First-principles data

In the lab, MgTe (P63mc) shows a volume of 32.42 Å³/atom (diffraction). When MgTe (space group F-43m) is calculated with GGA-PBEsol, the volume is 33.4 Å^3/atom.
When Ge3Si (space group P-4m2) is calculated with GFN1-xTB (tight binding), the volume is 23.7 Å^3/atom.
When CaPbSn2O6 (space group P4/mmm) is calculated with GGA-PBE, the volume is 14.0 Å^3/atom.
Experiment gives ZnLa2TiO6 (P21/c) a volume of 12.33 Å³/atom (diffraction). We ran MACE-MPA-0 (machine-learned potential) on the zinc lanthanum titanium oxide ZnLa2TiO6 (space group R-3, No. 148) and found that its volume is 12.6 Å^3/atom.
We ran GGA-PBEsol on Ca3Ag3P2As (space group P-6, No. 174) and found that its volume is 19.6 Å^3/atom.
When Na2Pb2Cl3I3 (space group P-4m2, No. 115) (external pressure of 2 GPa) is calculated with GGA-PBE, the volume is 38.7 Å^3/atom.
When ordered Ni2Ge0.75Si0.25 (space group Pmm2, No. 25) is calculated with r²SCAN, the volume is 11.3 Å^3/atom.
We ran rigid-ion Morse (force field) on SnSi3O8 (space group C2/m) and found that its volume is 9.2 Å^3/atom.
When Cu3Au-type PdAu3 is calculated with PET-OMat-S (machine-learned potential), the volume is 17.2 Å^3/atom.
We ran PET-MAD-S 1.6 (machine-learned potential) on intermetallic LiAg5Pb2 (space group Pm, No. 6) and found that its volume is 19.8 Å^3/atom.
When ordered Ta0.5Nb0.5N (space group P-6m2, No. 187) (external pressure of 3 GPa) is calculated with GGA-PBEsol, the volume is 10.4 Å^3/atom.
When the niobium tungsten silicide NbW3Si8 (space group Immm, No. 71) is calculated with GGA-PBE, the volume is 13.9 Å^3/atom.
We ran SevenNet-0 (machine-learned potential) on the gadolinium titanium nitride Gd2TiN3 (space group Immm, No. 71) (biaxially strained by -2% in the (100) plane) and found that its volume is 13.0 Å^3/atom.
In the lab, unstrained CO2 (Pa-3) shows a volume of 14.82 Å³/atom (150 K, diffraction). We ran PET-OMAD-S+D3(BJ) (machine-learned potential) on α-cristobalite-like CO2 (space group P41212) (+0.5% uniaxial strain along [001]) and found that its volume is 7.5 Å^3/atom.
When the lanthanum gallium scandium oxide La2GaScO6 (space group P4/mmm, No. 123) (external pressure of 5 GPa) is calculated with LDA, the volume is 11.7 Å^3/atom.
We ran AM05 on the cesium lead oxide Cs2PbO3 (space group Cmcm, No. 63) and found that its volume is 22.7 Å^3/atom.